DFT results

## Sn3Se4Te2 (P-3m1), +1.6% uniaxial strain along [11-20]
rVV10 results
remark: doubtful: it relaxed to a cell whose proportions differ from the given one's by over 8%
atomic volume: 28.7 A^3/atom

## silver aluminium sulfide (AgAlS2) (P3m1)
PBEsol+D3(BJ) results
calculated E_gap: 1.65 eV
measured: AgAlS2 (I-42d): band gap 3.19 eV (single crystal, 300 K, thermoreflectance)